Computed values

HSE06 run on Al6GaBN8 (P-4m2), under biaxial strain of +2% in the (001) plane finished: theoretical smallest direct gap = 4.225 eV
HSE12s run on Zr3GeO8 (I-42m), under biaxial strain of +1% in the (110) plane finished: theoretical smallest direct gap = 6.242 eV
r2SCAN run on Pt3Ti2ZrSi3 (P3m1), ε_biax = +2% in the (0001) plane, all other strains zero finished: theoretical smallest direct gap = 1.612 eV
HSE06 run on KLi2NaI4 (I-42m) finished: theoretical smallest direct gap = 4.812 eV
HISS+SOC run on scheelite lanthanum niobate, -3% [001] uniaxial strain finished: theoretical smallest direct gap = 6.586 eV; vs experimental value: unstrained LaNbO4 (monoclinic fergusonite, C2/c): band gap 4.35 eV (powder, UV-vis diffuse reflectance)
PBE0 run on Ge2SiN4 (Imma), ε_biax = -2.25% in the (001) plane, all other strains zero finished: theoretical smallest direct gap = 4.646 eV
PBE0 run on Cs2SiCl5Br (I4mm), lattice parameters set to Cs2GeCl5Br values finished: theoretical smallest direct gap = 4.880 eV
GLLB-SC run on ZnCd2PbSe4 (Pm), under biaxial strain of -2.4% in the (001) plane finished: theoretical smallest direct gap = 2.070 eV
SCAN run on GaAlCu2Se4 (I-4) finished: theoretical smallest direct gap = 0.899 eV
HSE06+D3(BJ) run on W3MoS5Se3 (P3m1), +0.8% uniaxial strain along [11-20] finished: theoretical smallest direct gap = 1.680 eV, energy relative to the unstrained cell = 0.866 meV/atom, uniaxial stress, positive in tension = 1.961 GPa
evGW0@r²SCAN run on AuBa2P (Fm-3m) finished: theoretical smallest direct gap = 1.368 eV
HSE12s+SOC run on AgYSrTe3 (Cmcm), lattice parameters set to BaYAgTe3 values finished: theoretical smallest direct gap = 1.510 eV
r²SCAN+SOC run on Ta2BiInO8 (P-1), ε_biax = +1.6% in the (001) plane, all other strains zero finished: theoretical smallest direct gap = 3.490 eV
MVS run on CuMg2GaS4 (I-4) finished: theoretical smallest direct gap = 2.567 eV
DD-RSH-CAM run on NaRbTeBr6 (P312) finished: theoretical smallest direct gap = 4.548 eV
HSE06 run on chalcopyrite CdGeP2 (I-42d) finished: theoretical smallest direct gap = 1.667 eV; vs experimental value: band gap 1.72 eV (chalcopyrite)
r2SCAN run on cinnabar (mercury sulfide) finished: theoretical smallest direct gap = 1.956 eV; vs experimental value: band gap 2.0 eV (hexagonal, 300 K)
GFN1-xTB (tight binding) run on MoSSe (P3m1) (remark: doubtful: it relaxed to a cell whose proportions differ from the given one's by over 8%) finished: theoretical smallest direct gap = 0.788 eV
HSE06 run on rock-salt ScN (Fm-3m) finished: theoretical smallest direct gap = 1.995 eV; vs experimental value: smallest direct gap 2.1 eV (rock-salt)
r2SCAN run on HfSn2GeN4 (Cm) finished: theoretical smallest direct gap = 1.891 eV
GW (G0W0 from r²SCAN) run on AgCaSrAs (F-43m) finished: theoretical smallest direct gap = 0.289 eV
HSE06 run on MgCu2SiSe2Te2 (C2) finished: theoretical smallest direct gap = 1.856 eV, hole mass (harmonic mean over directions) = 0.362 m_e
HSE06 run on AlAg2BS4 (I-4), under biaxial strain of -0.75% in the (001) plane finished: theoretical smallest direct gap = 3.447 eV
HSE06 run on Cu2CdGeTe4 (I-42m) finished: theoretical smallest direct gap = 0.696 eV